At the r2SCAN+rVV10 level, Na2HgGeSe4 (space group I-4) shows a volume of 28.0 Å^3/atom. According to r2SCAN meta-GGA, SrNiP (strontium nickel phosphide) (space group P6<sub>3</sub>/mmc, no. 194) (NSP calculation) has a volume of 19.8 Å^3/atom. According to r2SCAN+U, Li<sub>2</sub>CrO<sub>3</sub> (lithium chromium oxide) (space group C2/m, no. 12) has a volume of 8.4 Å^3/atom. According to r2SCAN meta-GGA, MgMnS<sub>2</sub> (magnesium manganese sulfide) (space group Pnnm, no. 58) has a volume of 17.5 Å^3/atom. At the r2SCAN meta-GGA level, KCu2P4 (space group I4/mmm) shows a volume of 18.6 Å^3/atom. According to r2SCAN meta-GGA, MnFeB<sub>2</sub> (manganese iron boride) (space group Amm2, no. 38) has a volume of 8.3 Å^3/atom. At the HSE06 hybrid DFT level, La2PtN2 (space group I4/mmm) shows a volume of 17.7 Å^3/atom. At the DFT (PBE) level, needle-like SrHfSe3 (space group Pnma) shows a volume of 26.2 Å^3/atom. According to r2SCAN+D4, HIClO (space group P-1, no. 2) has a volume of 22.6 Å^3/atom. At the r2SCAN+U+rVV10 level, ZrMoBr<sub>2</sub>Cl<sub>6</sub> (space group P2, no. 3) shows a volume of 27.8 Å^3/atom. At the r2SCAN meta-GGA level, Gd<sub>2</sub>NF<sub>3</sub> (space group Pmc2<sub>1</sub>, no. 26) shows a volume of 13.6 Å^3/atom. At the DFT (PBE) level, Gd2MgSi2 (space group P4/mbm) shows a volume of 22.3 Å^3/atom. According to DFT (PBE), MnCoB (manganese cobalt boride) (space group Fmmm, no. 69) has a volume of 8.8 Å^3/atom. At the r2SCAN+D4 level, Ge<sub>2</sub>S<sub>3</sub>Br<sub>2</sub> (space group P-3, no. 147) shows a volume of 29.4 Å^3/atom. According to DFT (PBE), Cs5Au2Bi (space group C2/m) has a volume of 65.7 Å^3/atom. According to DFT (PBEsol), Sr<sub>2</sub>FeGaO<sub>5</sub> (strontium iron gallium oxide) (space group Ima2, no. 46) has a volume of 12.9 Å^3/atom. According to r2SCAN+rVV10, LiCdI<sub>3</sub> (lithium cadmium iodide) (space group Pm, no. 6) has a volume of 34.9 Å^3/atom. According to r2SCAN+D4, (PCl<sub>3</sub>)(BrCl) (space group P1, no. 1) has a volume of 31.9 Å^3/atom. According to DFT (PBE), Ba<sub>3</sub>CaSi<sub>2</sub> (barium calcium silicide) (space group P2<sub>1</sub>/m, no. 11) has a volume of 35.7 Å^3/atom. As measured, TaSe2 (P63/mmc) has a volume of 21.58 Å³/atom (diffraction). According to vdW-DF-cx, TaSe2 (space group P63/mmc) has a volume of 21.2 Å^3/atom. According to r2SCAN+rVV10, KVSe<sub>2</sub> (potassium vanadium selenide) (space group Immm, no. 71) has a volume of 29.1 Å^3/atom. According to r2SCAN meta-GGA, Li3Nb4S8 (space group P-3m1) has a volume of 16.7 Å^3/atom. At the r2SCAN meta-GGA level, SrCaSb (strontium calcium antimonide) (space group I4/mmm, no. 139) (NSP calculation) shows a volume of 34.6 Å^3/atom. When LiBO2 (P21/c) is measured, the volume is 9.26 Å³/atom (diffraction). At the DFT (PBE) level, LiBO<sub>2</sub> (space group Pna2<sub>1</sub>, no. 33) shows a volume of 7.4 Å^3/atom. At the r2SCAN+rVV10 level, AuPSe<sub>4</sub> (space group P4<sub>2</sub>/mcm, no. 132) shows a volume of 32.5 Å^3/atom. According to r2SCAN+U, FeVMoO<sub>7</sub> (iron vanadium molybdenum oxide) (space group P-1, no. 2) has a volume of 23.1 Å^3/atom. According to DFT (PBE), Li<sub>3</sub>CuS<sub>2</sub> (lithium copper sulfide) (space group P-4m2, no. 115) has a volume of 14.9 Å^3/atom. At the DFT (PBE) level, ScNbCo<sub>2</sub>Sb<sub>2</sub> (scandium niobium cobalt antimonide) (space group Cm, no. 8) shows a volume of 18.1 Å^3/atom. At the r2SCAN meta-GGA level, Na<sub>2</sub>Tl<sub>3</sub>MnO<sub>4</sub> (sodium thallium manganese oxide) (space group P1, no. 1) shows a volume of 18.7 Å^3/atom. According to r2SCANh, LaTaN3 (space group P21/c) has a volume of 13.6 Å^3/atom. At the HSE06 hybrid DFT level, Li<sub>2</sub>BO<sub>2</sub> (space group C2/m, no. 12) shows a volume of 10.0 Å^3/atom. At the r2SCAN+D4 level, PCl<sub>4</sub> (space group Cm, no. 8) shows a volume of 29.3 Å^3/atom.